With WC, we obtain for ScGa2AlN4 (P3m1) (at 4 GPa) an atomic volume of 11.8 Å³ per atom.

With GGA-PBE, we obtain for Na4CdTl3 (P-4m2) (-1% biaxial strain in the (100) plane) an atomic volume of 27.0 Å³ per atom.

With SevenNet-l3i5 (machine-learned potential), we obtain for Pd5PbGa (R3m) an atomic volume of 16.6 Å³ per atom.

Calculations on RbMg2AsSe (I-4m2) (-1.5% (001) biaxial strain) with GGA-PBEsol yield an atomic volume of 31.1 Å³ per atom.

Calculations on HfZr2TiO8 (P-4m2) (at 16 GPa) with GGA-PBE yield an atomic volume of 10.3 Å³ per atom.

Calculations on CuO (P4/nmm) with r2SCAN+rVV10 yield an atomic volume of 11.4 Å³ per atom. Experiment gives CuO (C2/c) a volume of 9.85 Å³/atom (diffraction).

Calculations on ScPb2TaO6 (P4/mmm) (started as Pmmm) with r2SCAN meta-GGA yield an atomic volume of 13.5 Å³ per atom.

With PET-OMat-S (machine-learned potential), we obtain for La2FeAlO6 (P4/mmm) an atomic volume of 11.3 Å³ per atom.